Computed values

[DFT (PBEsol)] Y2InGaO6 (space group P-6m2): lattice constant a = 3.590 Å, lattice parameter c = 11.81 Å, D_calc = 5.776 g/cm3, average distance from each atom to its closest neighbor = 2.059 Å, distance from gallium to the closest atom in its first coordination shell = 1.857 Å, maximum first-shell Ga–neighbour separation r_max = 2.073 Å
[DFT (PBEsol)] Na2Be2O3 (space group P2_1/c) (remark: without LO-TO splitting): top zone-centre optical mode = 822 cm^-1
[DFT (PBE)] Hf2ZrNbO8 (space group R3m) (remark: doubtful: it includes the strain energy of another functional's geometry): heat of formation = -3.11 eV/atom
[EAM (force field)] Ni3Cu4Al5 (space group Cmm2): lowest optical phonon frequency at Γ (imaginary shown as negative) = -40.55 cm^-1
[DFT (r2SCAN)] ScTaO4 (space group Cmc2_1), +3% uniaxial strain along [010]: energy difference ΔE with respect to the unstrained lattice = 2.713 meV/atom, uniaxial tensile stress (negative in compression) = 2.437 GPa
[DFT (PBE)] ScBa2BiO6 (space group P4/mmm), +4.5% biaxial strain in the (001) plane: volume per atom = 16.7 Å³/atom
[DFT (PBE)] Cu2InGaO4 (space group P2/m) (remark: doubtful): hole effective mass (harmonic mean over directions) = 1.179 m_e
[DFT-LDA] SnPtS4 (space group P-3m1): hole effective mass (harmonic mean over directions) = 1.361 m_e
[PBEsol+U] SnGeTi2O8 (space group P3), at 3 GPa: calculated lowest direct bandgap = 3.690 eV
[DFT-LDA] Cd2SSe (space group P3m1): volume per atom = 26.0 Å³/atom
[r²SCAN+D3(BJ)] CSi2O6 (space group C222) (remark: doubtful: it includes the strain energy of another functional's geometry): heat of formation = -2.19 eV/atom
[SCAN] beta-quartz SiO2, +2% biaxial strain in the (10-10) plane: energy difference ΔE with respect to the unstrained lattice = 7.212 meV/atom, mean in-plane normal stress in the tension-positive convention = 4.457 GPa
[PBE+D3(BJ)] InTe (space group R3m): volume per atom = 34.8 Å³/atom; vs lab value: InTe (Fm-3m): volume = 29.22 Å³/atom (diffraction)
[PET-MAD-S 1.6 (machine-learned potential)] L1₂-ordered Pt3Ag: GH = 46.34 GPa, Hill-averaged Young's modulus = 128.9 GPa, c11 = 238.7 GPa, c12 = 175.7 GPa, c44 = 60.04 GPa, Poisson's ratio (Voigt–Reuss–Hill average) = 0.391
[DFT-LDA] TaNb3Co12 (space group Pmm2), -3.6% uniaxial strain along [010]: density of states N(E) averaged over approximately EF ± 0.4 eV = 1.115 states/eV per atom
[PBE+U] K2MnZnF6 (space group P4/mmm): volume per atom = 14.8 Å³/atom
[DFT (PBEsol)] Nd2ZnTiO6 (space group P4/mmm), at 5 GPa: spin polarization near the Fermi level = 96.98 %, largest local spin magnetic moment μ_spin = 2.968 μB
[DFT (PBE)] Pd5CuSn2 (space group Pmm2): density of states N(E) averaged over approximately EF ± 0.2 eV = 0.402 states/eV per atom
[PET-OMat-S (machine-learned potential)] YCuZn (space group Imm2) (remark: without LO-TO splitting): top zone-centre optical mode = 194 cm^-1
[GFN1-xTB (tight binding)] Ga6AlAs6Sb (space group Cm), at 1 GPa: volume per atom = 23.9 Å³/atom
[SevenNet-l3i5 (machine-learned potential)] Zr5AgSn3 (space group P6_3/mcm): heat of formation = -0.49 eV/atom
[SevenNet-l3i5 (machine-learned potential)] SrNb2C2 (space group P2/m), +2% biaxial strain in the (010) plane: volume per atom = 18.4 Å³/atom
[DFT (PBE)] hexagonal-diamond Ge (remark: doubtful): GH = 43.06 GPa, Hill-averaged Young's modulus = 103.8 GPa, c11 = 119.3 GPa, c12 = 29.71 GPa, c13 = 23.35 GPa, c33 = 138.7 GPa; vs lab value: Ge (Fd-3m): shear modulus = 54.8 GPa, Young's modulus = 133 GPa (single crystal, 298 K, whisker, along its axis)
[DFT (PBEsol)] CaPbTi2O6 (space group P4mm), -1.2% uniaxial strain along [110]: hole effective mass (harmonic mean over directions) = 0.752 m_e, energy difference ΔE with respect to the unstrained lattice = 1.071 meV/atom, uniaxial tensile stress (negative in compression) = -2.394 GPa
[DFT (PBEsol)] TaCo2 (space group Fd-3m), +1% biaxial strain in the (111) plane: volume per atom = 12.3 Å³/atom; vs lab value: unstrained TaCo2 (Fd-3m): volume = 12.59 Å³/atom (diffraction)
[DFT (PBE)] Be12Ti (space group I4/mmm), +0.75% biaxial strain in the (100) plane (remark: doubtful): energy difference ΔE with respect to the unstrained lattice = 0.956 meV/atom
[PBE+U] K2MnNiF7 (space group Imma): volume per atom = 14.9 Å³/atom
[DFT (PBE)] Ta3Ru2Rh2Co5 (space group Pmm2): maximum first-shell Rh–neighbour separation r_max = 2.701 Å
[DFT (PBEsol)] Ti2CoPtSi2 (space group P2_1/m), +1.2% uniaxial strain along [100]: volume per atom = 13.6 Å³/atom
[PET-OMAD-S (machine-learned potential)] cotunnite HfO2, at 1.5 GPa: volume per atom = 9.7 Å³/atom; vs lab value: HfO2 (P21/c) at ambient pressure: volume = 11.53 Å³/atom (diffraction)
[GLLB-SC] Ga3AlPAs3 (space group Cm), +1.6% biaxial strain in the (010) plane: me* = 0.09 m_e
[DFT (PBE)] TiNbO4 (space group P-4m2): D_calc = 5.369 g/cm3, average distance from each atom to its closest neighbor = 1.964 Å, lattice constant a = 3.481 Å, lattice parameter c = 5.226 Å, average of the 4 shortest interatomic distances from the Nb site = 1.961 Å